Simulation summary

crystal & symmetry & system & measured & method & remark & result \\
\hline
wurtzite InN & P63mc & - & formation enthalpy = -19.3 kJ/mol (wurtzite) & PBE+SOC & - & E_form -0.03 eV atom⁻¹ \\
CoSc₃Si₂Ge & Pnma & - & - & DFT-PBE & - & calculated Eg sampled on the k-grid (possibly larger than the full-zone gap, set to 0 when less than 0.1 eV) 0.00 eV \\
SnIn & Cmme & 1 GPa & - & rev-vdW-DF2 & - & mean density of states in a window of roughly ±0.2 eV centred on EF 0.480 states/eV per atom; average Fermi velocity 10.40 10⁵ m/s \\
Zr₃HfSe₈ & P4̄m2 & - & - & DFT-r2SCAN & - & reciprocal of the direction-averaged inverse hole effective mass 0.318 m_0 \\
Hg₄Se₃Te & P3m1 & - & - & DFT-PBEsol & - & calculated VBM–CBM gap 0.00 eV \\
Ge₃SiO₈ & P2 & ε_biax = -1% in the (001) plane & - & DFT-r2SCAN & - & total energy per atom referenced to zero strain 3.214 meV/atom; avg. in-plane stress (+ = tension) -5.444 GPa \\
wurtzite GaP & P63mc & +2.4% uniaxial strain along [11-20] & unstrained GaP (sphalerite, F-43m): hole mass = 0.67 m_e & DFT (LDA) & - & reciprocal of the direction-averaged inverse hole effective mass 0.240 m_0; total energy per atom referenced to zero strain 5.060 meV/atom; stress along the uniaxial loading direction (positive for tension) 3.385 GPa \\
K2BiCPO7 & P21/m & - & - & mBJ & - & calculated VBM–CBM gap 5.50 eV \\
ZnPdPtCo & Pmm2 & +2% (100) biaxial strain, out-of-plane dimension fixed & - & DFT-PBEsol & - & net spin moment 0.59 μB per atom \\
TaPb₂AlO₆ & Pmm2 & - & - & MACE-MPA-0 (machine-learned potential) & - & average volume per atom 12.8 Å3/atom \\
CaK₂NI & P4/mmm & - & - & DFT-PBE & - & lowest optical-branch frequency at the BZ center (negative for an imaginary mode) -71.09 1/cm \\
NiCo₂ & Cm & - & - & DFT-r2SCAN & - & shortest Co nearest-neighbour distance 2.450 Å; largest Co–ligand distance in the first coordination shell 2.480 Å \\
cubic vanadium nitride & - & - & shear modulus = 159 GPa (isotropic average), Young's modulus = 380 GPa (cubic, 298 K); VN (Fm-3m): C11 = 533 GPa (film, line-focus acoustic microscopy), C12 = 135 GPa (film, line-focus acoustic microscopy), Poisson's ratio = 0.256 (film, VRH average of measured elastic constants); VN (cubic, Fm-3m): C44 = 132 GPa (epitaxial single-crystal film on MgO(001), 2.6 um thick, SAW velocity directional variation) & GFN1-xTB (tight binding) & - & VRH shear modulus G 44.07 GPa; isotropic Young's modulus in the Voigt–Reuss–Hill (VRH) scheme 121.3 GPa; elastic constant C11 214.2 GPa; elastic constant C12 137.2 GPa; elastic constant C44 48.24 GPa; ν_VRH 0.376 \\
titanium aluminide & P4/mmm & lattice fixed to that of MnAl & - & DFT-r2SCAN & - & mean density of states in a window of roughly ±0.2 eV centred on EF 0.729 states/eV per atom; average Fermi velocity 4.382 10⁵ m/s \\
delta′-NbN & P63/mmc & - & - & DFT-PBEsol & without LO-TO splitting & highest phonon wavenumber at q = 0 (without LO–TO splitting) 661 1/cm \\
hexagonal hafnium diboride & - & - & Poisson's ratio = 0.12 (298 K), Debye temperature = 550 K & SevenNet-l3i5 (machine-learned potential) & - & elastic constant C44 150.6 GPa; ν_VRH 0.245; isotropic aggregate VP 6.473 km s⁻¹; polycrystalline shear wave velocity 3.763 km s⁻¹; Debye temperature ΘD from the average sound velocity 577.6 K \\